Simulation summary

r2SCAN+U run on MgNi2(SeO3)2Cl2 (space group C2/m) finished: calculated band-gap energy = 3.53 eV
HSE06 run on Aurivillius-phase SrBi2Nb2O9 (space group Cmc2_1) finished: calculated band-gap energy = 3.64 eV; vs experiment: band gap 3.43 eV (powder, UV-visible absorption edge)
HSE06 run on CuF2 (space group Cmmm) finished: calculated band-gap energy = 4.54 eV
HSE06 run on SrAg2GeSe2S2 (space group C2) finished: calculated band-gap energy = 1.12 eV